Computed values

CoNiSi4 [R-3m], (11-20) surface, 9.4 Å film
functional: DFT-r2SCAN
remark: doubtful: it includes the strain energy of another functional's geometry
surface energy: 1.79 J/m2

sodalite-type tetracalcium trialuminate, N replacing O (N_O) (3-fold site), 7.69% N doping
functional: DFT-PBE
net spin moment of the cell: 0.999 μB
largest spin moment on one atom: 0.541 μB

Bi2Sb2SeSTe4, 2D sheet
functional: DFT-HSE06
remark: doubtful
ionization energy: 6.13 eV

TiTaRu2 [P4/mmm], (110) surface plane, t_film = 4.3 Å
functional: rev-vdW-DF2
remark: doubtful: it includes the strain energy of another functional's geometry
surface energy: 2.48 J/m2

ordered AlP0.5As0.5 [P3m1], (11-20) surface plane, t_film = 3.9 Å
functional: PBE+D4
ionization energy: 5.89 eV

ordered Ta0.25Nb0.75N [Imm2], (100) surface plane, t_film = 7.4 Å
functional: DFT-r2SCAN
remark: doubtful: it includes the strain energy of another functional's geometry
surface energy: 2.84 J/m2

TaNbCN [R3m], neutral Ta-on-Nb antisite defect (Ta_Nb), supercell size: 28 atoms, reference: pure elements
functional: DFT-PBEsol
defect formation energy: 0.10 eV

Cd3ZnS2Se2 [P3m1]
functional: DFT-PBEsol
calculated widest gap near the Fermi level: 0.604 eV
calculated gap between filled and empty levels: 0.604 eV

ordered Ga0.4Al0.6Sb [Imm2], (100) surface plane, t_film = 8.7 Å
functional: DFT-PBEsol
ionization energy: 4.74 eV

NaCl-type tin selenide, (001) surface plane, t_film = 6.0 Å
functional: DFT-PBEsol
calculated smallest direct gap: 0.665 eV
experiment: bulk SnSe (orthorhombic (GeS-type, Pnma)): smallest direct gap = 1.07 eV (single crystal, 20 K, photoreflectance)

AlNbO4 (aluminum niobate) [Pnc2], (010) surface plane, t_film = 9.2 Å
functional: DFT (LDA)
electron affinity: 4.74 eV

KTiZrSnO6 [Cm]
functional: DFT-PBEsol
calculated band gap: 0.00 eV